Simulation summary

When CoCu (P63/mmc) is calculated with SevenNet-0 (machine-learned potential), the formation enthalpy is 0.1 eV/atom.
When Zr2Sc2InGa (P-6m2) is calculated with PBEsol (remark: doubtful: it includes the strain energy of another functional's geometry), the formation enthalpy is -0.3 eV/atom.
We ran SevenNet-l3i5 (machine-learned potential) on Ruddlesden–Popper Cs2CdCl4 (I4/mmm) and found that its formation enthalpy is -1.7 eV/atom. When it is measured, the formation enthalpy is -1326 kJ/mol (powder, 298.1 K, solution calorimetry).
We ran r2SCAN on VZr2NbO8 (I-4) and found that its formation enthalpy is -3.2 eV/atom.
When MgZnSi₂O₆ (Cm) is calculated with PBEsol, the formation enthalpy is -2.5 eV/atom.
When an isolated sheet of Ti₂WSSe₅ is calculated with PBE, the formation enthalpy is -0.9 eV/atom.
We ran vdW-DF on lanthanum yttrium selenide (LaY₃Se₄) (Pm3̄m) and found that its formation enthalpy is -1.8 eV/atom.
When B27 TiSi is calculated with LDA (remark: doubtful: it includes the strain energy of another functional's geometry), the formation enthalpy is -0.8 eV/atom. Measurements on it find a formation enthalpy of -39.2 kcal/mol (298 K).
We ran PBEsol on magnesium indium antimonide (Mg₄InSb) (R3̄m) and found that its formation enthalpy is -0.2 eV/atom.
When AuGaAl intermetallic (R3̄m) is calculated with PET-MAD-S 1.6 (machine-learned potential), the formation enthalpy is -0.4 eV/atom.
When Rb₂KAsCl₆ (Fm3̄m) is calculated with r2SCAN, the formation enthalpy is -1.6 eV/atom.
We ran r2SCAN on Rb₂KAsCl₃F₃ (Fmm2) and found that its formation enthalpy is -2.2 eV/atom.
When MoReS3Se (Pm) is calculated with PBE+D3(BJ), the formation enthalpy is -0.6 eV/atom.
When Cs₂SnBr₂I₄ (I4/mmm) is calculated with PET-OMat-S (machine-learned potential), the formation enthalpy is -1.2 eV/atom.
When InGaSeTe (R3m) is calculated with MACE-MPA-0+D3(BJ) (machine-learned potential), the formation enthalpy is -0.4 eV/atom.
When magnesium cadmium zinc oxide (Mg₂CdZn₃O₆) (P31m) is calculated with PBE, the formation enthalpy is -1.7 eV/atom.
We ran rSCAN on RbNaHI (P4mm) (remark: doubtful: it includes the strain energy of another functional's geometry) and found that its formation enthalpy is -0.9 eV/atom.
When lanthanum yttrium selenide (LaY₂Se₃) (Immm) is calculated with r²SCAN+rVV10 (remark: doubtful: it includes the strain energy of another functional's geometry), the formation enthalpy is -2.1 eV/atom.
When lanthanum gallium aluminum arsenide (La₂GaAl₂As) (Imm2) is calculated with PBEsol, the formation enthalpy is -0.8 eV/atom.
When a sheet of W2MoS3Se3 (Cm) (1 layer) is calculated with PET-OMAD-S (machine-learned potential) (remark: doubtful: it includes the strain energy of another functional's geometry), the formation enthalpy is -0.8 eV/atom.
We ran r²SCAN+rVV10 on MoSeTe (Cm) and found that its formation enthalpy is -0.5 eV/atom.
We ran r2SCAN on InGaO3 (R-3) (remark: doubtful: it includes the strain energy of another functional's geometry) and found that its formation enthalpy is -2.0 eV/atom.
When LaY intermetallic (P6₃/mmc) is calculated with PBE, the formation enthalpy is 0.0 eV/atom.
When an isolated sheet of Mo₄Se₅STe₂ is calculated with LAK (remark: doubtful: it includes the strain energy of another functional's geometry), the formation enthalpy is -0.6 eV/atom.
We ran PET-OMat-S (machine-learned potential) on ZnSiSb₂ (P3m1) and found that its formation enthalpy is 0.1 eV/atom.
When HfTiGe₂Si₂ (F222) is calculated with AM05 (remark: doubtful: it includes the strain energy of another functional's geometry), the formation enthalpy is -0.6 eV/atom.
We ran PBEsol on nickel bismuth phosphide (NiBiP) (Pca2₁) and found that its formation enthalpy is -0.2 eV/atom.
When scandium aluminum indium nitride (Sc₄AlInN₆) (Pmmn) is calculated with PBE, the formation enthalpy is -1.3 eV/atom.
We ran PBE on hafnium tantalum niobium carbide (HfTaNbC₃) (I4mm) and found that its formation enthalpy is -0.8 eV/atom.
When HfZr2SSe5 (Cm) is calculated with PBE+D3(BJ), the formation enthalpy is -1.4 eV/atom.
When Ga2Al2Bi3As (Fmm2) is calculated with PBEsol, the formation enthalpy is 0.0 eV/atom.
We ran r2SCAN on Ba₂SrHfTi₂O₉ (P3m1) (remark: doubtful: it includes the strain energy of another functional's geometry) and found that its formation enthalpy is -3.5 eV/atom.